DFT results

NaO2 (Pnnm, no. 58) by GGA-PBEsol -> lattice constant a 4.579 Å, lattice constant b 5.544 Å, lattice constant c 2.906 Å, density 2.475 g/cm³, mean distance to the nearest neighbour 1.675 Å, shortest distance between two atoms 1.336 Å [experimental value: a = 4.26, b = 5.54, c = 3.44 Å (diffraction, on the paper's own axes), density = 2.25 g/cm³ (marcasite type (III), below -77 C)]